When Mn2Co4GaSi in #166 is calculated with PBEsol, the unit-cell parameter a is 3.955 Å, the lattice parameter c is 19.39 Å, the crystallographic density D_x is 8.411 g/cm3 and the mean nearest-neighbour distance is 2.384 Å.
When ordered Hf0.5Zr0.25Ti0.25O2 in #111 (uniaxially strained by +1.5% along [100]) is calculated with PBEsol (remark: doubtful), the hole effective mass (harmonic mean over directions) is 2.463 m_0.
We ran optB88-vdW on GeCSi6 in #8 and found that its volume is 18.9 Å3/atom.
We ran PBEsol on α-Mg3Sb2 and found that its C44 is 16.69 GPa, its Poisson's ratio (Hill) is 0.317, its longitudinal wave speed c_L in a polycrystal is 4.167 km/s, its polycrystalline shear wave velocity is 2.158 km/s and its Debye temperature from elastic constants is 243.3 K. In the lab, it shows a longitudinal speed of sound of 3.79 km/s, a transverse speed of sound of 1.98 km/s and a Debye temperature of 241 K (single crystal, calorimetric, T^3 term of low-temperature heat capacity).
We ran PBE on TmCo6Ge6 in #191 (remark: 4f levels left out) and found that its computed k-mesh bandgap (can be wider than the actual bandgap, values under 0.1 eV given as 0) is 0.00 eV.
We ran r2SCAN on HfTi2NbSi4 in #47 (under biaxial strain of +2.4% in the (001) plane) and found that its unit-cell parameter a is 3.745 Å, its cell length b is 4.605 Å, its lattice parameter c is 7.398 Å, its crystallographic density D_x is 6.241 g/cm3, its mean nearest-neighbour distance is 2.621 Å and its minimum distance from Nb to its nearest neighbors is 2.608 Å.
When zinc-blende ZnS (+3% [110]/[001] shear strain) is calculated with HSE06@PBE, the computed band gap is 3.30 eV. In the lab, unstrained ZnS (sphalerite, F-43m) shows a band gap of 3.6 eV (at Γ).
When Ge8SiC in Imm2 is calculated with r²SCAN+rVV10, the E_f is 0.26 eV per atom.